Within DFT (LDA), B1 NaI (remark: without LO-TO splitting) is found to have a highest Γ-point phonon frequency of 131 cm-1. As measured, NaI (Fm-3m) has a highest zone-centre phonon of 115 cm⁻¹ (film, far-infrared transmission).